When Cr_Mo (site 2 of 2) in TiMoC in R3m, #160 (1 in every 8 substituted) is calculated with DFT-PBEsol, the density of states within about 0.4 eV of the Fermi energy is 0.752 states/eV per atom.

When the LaIrCoO6 (11-20) surface in P312, #149 (7.6 Å thick layer) is calculated with r2SCAN+rVV10 (remark: doubtful: the run may have ended in a false, metastable or unconverged electronic or spin state), the work function is 5.83 eV.

When Al_Si⁰ (site 2 of 3) in Co3AlSi5 in P-1, #2 (simulation box of 36 atoms) is calculated with hybrid DFT (HSE06), the density of states within about 0.4 eV of the Fermi energy is 0.341 states/eV per atom.

When L10 NiPt in P4/mmm is calculated with SCAN+rVV10, the density of states within about 0.4 eV of the Fermi energy is 0.949 states/eV per atom, the spin polarisation near the Fermi level is -50.15 % and the maximum local spin moment is 0.953 μB. As measured, Ni0.5Pt0.5 (alloy, Fm-3m) has an ordered moment of 0.28 μB (for Ni, magnetic diffuse neutron scattering).

When the SrLaGa2 (010) surface in P2_1/m, #11 (6.5 Å thick layer) is calculated with DFT-PBEsol, the calculated band gap is 0.00 eV.

We ran AM05 on Fe_Co⁰ in FeCo2S4 in I4_1/amd, #141 (simulation box of 28 atoms) and found that its density of states within about 0.4 eV of the Fermi energy is 0.805 states/eV per atom.

We ran WC on the Au2Ag6Sb (010) surface in Immm, #71 (17.4 Å thick layer) and found that its density of states within about 0.2 eV of the Fermi energy is 0.320 states/eV per atom.

We ran r2SCAN+D3(BJ) on Ta_Sn⁰ (site 2 of 2) in Ta2Sn3Se10 in P-3m1, #164 (simulation box of 45 atoms) and found that its average outward displacement of the defect's nearest neighbors is -0.106 Å and its greatest distance moved by any host atom is 0.112 Å.

When CaSc4Ga5 in P4/mmm, #123 is calculated with PET-OMAD-S (machine-learned potential), the compression modulus is 69 GPa.

When Te substituting for Br (next to 3 Pb) in a sheet of CaPb2Br6 (1 in 18) is calculated with rev-vdW-DF2, the net μ_spin per cell is 1 μB and the maximum local spin moment is 0.340 μB.

We ran DFT-PBEsol on a thin (100)-oriented layer of TiMo2Al2 (~10 Å thick, indexed on the ordered crystal's axes, outermost Al replaced by Co) and found that its net magnetization is 0.19 μB/atom.

When the CaAl2Se4 (100) surface in I422, #97 (3.7 Å thick layer) is calculated with DFT-PBEsol, the EA is 3.11 eV.

We ran r2SCAN+rVV10 on a free-standing 2D crystal of PdTeO3 in P2_1/m, #11 (2-layer stack) and found that its E_vac − E_VBM is 4.69 eV.

We ran PBEsol+DMFT on Nb3HfV2GeSi2 in Amm2, #38 and found that its maximum dynamically screened moment of a d shell in the paramagnetic state is 0.691 μB, its max. d-shell μ_inst is 1.990 μB and its mass enhancement m*/m is 1.452.

When the MgZr2Ir3 (101) surface in P4/mmm, #123 (12.4 Å thick layer) is calculated with rMS-RPBEl, the density of states within about 0.2 eV of the Fermi energy is 0.493 states/eV per atom.

We ran PET-OMat-S (machine-learned potential) on Ag_Cu⁰ (site 3 of 3) in AgCu7 in Cmmm, #65 (supercell of 32 atoms, under copper-rich conditions) and found that its E_form is -0.03 eV.

When N_As (site 2 of 3) in In8As7Sb in R3, #146 (1 in every 14 substituted) is calculated with hybrid DFT (HSE06), the calculated electronic gap between occupied and empty levels is 0.031 eV.

When a free-standing 2D crystal of VSe5 in Cmcm, #63 (2-layer stack) is calculated with rVV10, the spin polarisation near the Fermi level is 31.91 % and the maximum local spin moment is 1.111 μB.

We ran BLYP+D3 on HP2-SiS2 in P2_1/c, #14 (remark: doubtful: it includes the strain energy of another functional's geometry) and found that its formation enthalpy is -0.86 eV per atom. In the lab, SiS2 (Ibam) shows a formation enthalpy of -250.6 kJ/mol (298 K).

When the FeRhPd (110) surface in P4/nmm, #129 (7.6 Å thick layer) is calculated with DFT (LDA), the net magnetization is 1.11 μB/atom.

We ran DFT-PBEsol on ZrNb2N in P4/nmm, #129 and found that its formation enthalpy is -0.92 eV per atom.

We ran Stillinger-Weber (force field) on the CdZn2S2Se (11-20) surface in R3m, #160 (9.8 Å thick layer) and found that its surface energy σ is 0.93 J m⁻².

We ran HISS on the CsMnBiCl6 (11-20) surface in P312, #149 (3.4 Å thick layer) and found that its E_vac − E_VBM is 7.69 eV.

We ran DFT (r2SCAN) on Sn substituting for Bi in Cu2BiO4 in C2/c (1 in 4) and found that its unit-cell edge length a is 8.007 Å, its length of lattice vector b is 9.687 Å, its c-axis lattice parameter is 5.711 Å, its average nearest-neighbor distance at the 8-coordinate dopant site is 2.237 Å and its per-atom volume change ΔV/V_0 is -3.366 %.